Calculated properties

H2Pb2SOI2 (space group Cm, #8) by rev-vdW-DF2 → mean atomic volume 24.7 Å3/atom
AlB4P4Sb (space group Imm2) by DFT (r2SCAN) → enthalpy of formation -0.18 eV/atom
Hf4AuC2S (space group P-6m2, #187) by MACE-MPA-0 (machine-learned potential) → mean atomic volume 15.8 Å3/atom
K2Ba2BiSb (space group P-4m2), -2.25% biaxial strain in the (100) plane by hybrid DFT (HSE06) → calculated band gap 1.48 eV
CaNiGa2 (space group Cmcm) by DFT-PBEsol → mean atomic volume 17.5 Å3/atom; vs experiment: volume 18.29 Å³/atom (293 K, diffraction)
TlInTeS4 (space group I-4, #82) by DFT (r2SCAN) (remark: doubtful) → orientationally averaged effective hole mass (harmonic average) 2.021 m_0
In6NP5 (space group P3m1, #156) by PET-MAD-S 1.6 (machine-learned potential) → c44 28.48 GPa, Poisson's ratio (Hill) 0.300, empirically estimated Vickers hardness 4.909 GPa, longitudinal acoustic velocity (polycrystalline average) 4.788 km/s, transverse wave speed cT in a polycrystalline solid 2.558 km/s, Debye characteristic temperature from elastic data 295.4 K
TiNiIrSn (space group I-4m2), on the lattice of TiIrRhSn by r2SCAN+rVV10 → maximum site-projected spin moment 0.608 Bohr magnetons
NaAgTe (space group P63/mmc) by DFT-PBEsol → c33 20.86 GPa, c44 9.15 GPa, Poisson's ratio (Hill) 0.308, longitudinal acoustic velocity (polycrystalline average) 2.971 km/s, transverse wave speed cT in a polycrystalline solid 1.565 km/s, Debye characteristic temperature from elastic data 176.9 K
CaPd2AsP3 (space group Imm2), +2.4% biaxial strain in the (001) plane, other dimensions held by DFT (r2SCAN) → E_strained − E_unstrained 15.24 meV atom⁻¹, direction-averaged in-plane stress σip (positive for tension) 4.809 GPa
In4Ga3N3As4 (space group R3m, #160) by DFT (r2SCAN) → mean atomic volume 20.3 Å3/atom
TaNi (space group P4/mmm, #123), using the TaPt cell parameters by hybrid DFT (HSE06) → calculated band gap 0.00 eV
CuAl7 (space group C2/m) by DFT (r2SCAN) → λ 0.414, electronic mean free path ℓ at 300 K 15.07 nm
MnHfBr6 (space group R-3) by PBEsol+DMFT → calculated band gap 2.88 eV
CaRu2GeAs (space group I4mm, #107) by rVV10 → mean atomic volume 18.9 Å3/atom
Ti2Rh4SiGe (space group Cmmm), +0.75% biaxial strain in the (001) plane by HISS → density of electronic states g(E) within roughly 0.2 eV on either side of the Fermi level 0.097 states/eV per atom, E_strained − E_unstrained 2.635 meV atom⁻¹, direction-averaged in-plane stress σip (positive for tension) 4.143 GPa